Calculated properties

According to r2SCAN, orthorhombic BeSiN2 [Pna21] (at 5 GPa) (remark: without LO-TO splitting) has an ω_max(Γ) of 971 cm^-1. According to r2SCAN, LaAlB2O6 [R-3] has a mean atomic volume of 10.5 A^3/atom. At the r2SCAN level, Mg4ZnO5 [Immm] shows a mean atomic volume of 9.3 A^3/atom. Experiment gives ZnGeN2 (beta-NaFeO2-type orthorhombic, Pna21) a band gap of 3.4 eV (powder, UV-vis diffuse reflectance). At the PBEsol level, chalcopyrite zinc germanium nitride shows a computed band gap of 1.61 eV.